Computed values

Q: What does DFT-PBEsol give for neutral Pt on the Ga site (PtGa) in FePt2Ga (space group No. 139) (relative to the pure elements, supercell of 32 atoms)?
A: The defect formation energy is 0.48 eV.

Task: estimate the DFT-HSE06 result for Ag11AuAlSn3 (space group No. 123) (remark: doubtful).
Answer: density of states within about 0.4 eV of the Fermi level 0.234 states/eV per atom

Q: What does HSE12s give for Pd2In (001) (space group No. 62) (8.2 Å thick layer)?
A: The work function is 4.28 eV.

Task: estimate the DFT-r2SCAN result for substitutional Zn on the Ga site (ZnGa) in MnRuFeGa (space group No. 160) (1 in every 8 substituted) (remark: doubtful).
Answer: substitution energy 0.72 eV

Task: estimate the DFT-HSE06 result for Nb4GeSe8 (001) (space group No. 216) (5.2 Å thick layer) (remark: doubtful: the run may have ended in a false, metastable or unconverged electronic or spin state).
Answer: calculated band gap 0.00 eV

Q: What does PET-OMAD-S (machine-learned potential) give for a neutral Si-site vacancy (VSi) in LuPd2Si2 (space group No. 139) (relative to the pure elements, supercell of 25 atoms)?
A: The defect formation energy is 2.07 eV.

Task: estimate the HISS+SOC result for ordered HfS0.5Se1.5 (space group No. 10).
Answer: calculated smallest direct gap 1.567 eV and hole mass (harmonic mean over directions) 0.283 m_e
In the lab, HfS0.5Se1.5 (alloy, P-3m1) shows a band gap of 1.35 eV (300 K, optical absorption edge).

Q: What does DFT-HSE06 give for substitutional Ge on the Si site (GeSi) (site 1 of 5) in CoNi4Si10 (space group No. 12) (1 in every 30 substituted)?
A: The density of states within about 0.4 eV of the Fermi level is 0.167 states/eV per atom.

Task: estimate the DFT-HSE06 result for substitutional Fe on the Ge site (FeGe) in post-perovskite MgGeO3 (1 in every 6 substituted) (remark: doubtful: the run may have ended in a false, metastable or unconverged electronic or spin state).
Answer: calculated widest gap near the Fermi level 2.704 eV, calculated gap between filled and empty levels 2.704 eV, net spin moment of the cell 2 μB and largest spin moment on one atom 2.047 μB
In the lab, undoped MgGeO3 (Pbca) shows an optical gap of 5.68 eV (polycrystal, 295 K, diffuse reflectance).

Task: estimate the DFT-r2SCAN result for PtNiCu3 (010) (space group No. 44) (7.0 Å thick layer).
Answer: density of states within about 0.2 eV of the Fermi level 0.816 states/eV per atom

Task: estimate the DFT (LDA) result for Rh3Co4 (11-20) (space group No. 166) (6.5 Å thick layer).
Answer: density of states within about 0.2 eV of the Fermi level 1.599 states/eV per atom and largest spin moment on one atom 1.903 μB

Q: What does DFT-r2SCAN give for YNb2Fe2 (space group No. 139)?
A: The lattice constant a is 4.255 Å and the lattice constant c is 9.746 Å.

Q: What does r²SCAN+rVV10 give for TiIrGe (space group No. 62) (remark: doubtful: it includes the strain energy of another functional's geometry)?
A: The energy of formation is -0.79 eV/atom.

Task: estimate the DFT-r2SCAN result for substitutional Zr on the Ta site (ZrTa) in ordered Ta0.5Nb0.5W2 (space group No. 164) (1 in every 6 substituted).
Answer: lattice constant a 4.534 Å, lattice constant c 5.569 Å, mean distance from the doped site to its 8 nearest neighbours 2.807 Å and change in volume per atom 0.468 %

Task: estimate the DFT-r2SCAN result for stannite Cu2ZnGeSe4 (space group I-42m).
Answer: volume 21.8 Å³/atom
As measured, Cu2ZnGeSe4 (I-42m) has a volume of 21.73 Å³/atom (diffraction).

Task: estimate the DFT-PBEsol result for a neutral La vacancy (next to 2 Pd and 1 Pt) in La8PtPd5 (space group I-4) (28-atom cell).
Answer: density of states within about 0.4 eV of the Fermi level 0.918 states/eV per atom

Task: estimate the DFT-r2SCAN result for AmI2 (001) (space group No. 14) (7.6 Å thick layer).
Answer: net moment 2.33 μB/atom

Task: estimate the DFT-PBEsol result for the (10-10) surface of W5Mo3 (space group R32) (10.2 Å film).
Answer: work function 4.47 eV

Task: estimate the r²SCAN+rVV10 result for TaMoReSe6 (space group No. 8).
Answer: mean electron mass 0.93 m_e

Q: What does optB88-vdW give for Ba4Sr3Ca2 (010) (space group No. 12) (10.0 Å thick layer) (remark: doubtful: it includes the strain energy of another functional's geometry)?
A: The surface energy is 0.40 J/m2.

Q: What does MGGAC give for ordered In0.2Al0.8P0.2Sb0.8 (100) (space group No. 82) (14.4 Å thick layer)?
A: The ionization energy is 5.55 eV.

Q: What does DFT-HSE06 give for BaMgAuAg (11-20) (space group No. 160) (4.7 Å thick layer) (remark: doubtful: it includes the strain energy of another functional's geometry)?
A: The surface energy is 0.59 J/m2.

Task: estimate the DFT-HSE06 result for Ca2LaYGa4Si4 (space group No. 12).
Answer: volume 21.6 Å³/atom

Q: What does DFT-PBEsol give for FeCoPt4Ni2 (100) (space group No. 139) (5.7 Å thick layer)?
A: The density of states within about 0.2 eV of the Fermi level is 1.591 states/eV per atom, the spin polarisation near the Fermi level is -39.70 % and the largest spin moment on one atom is 3.219 μB.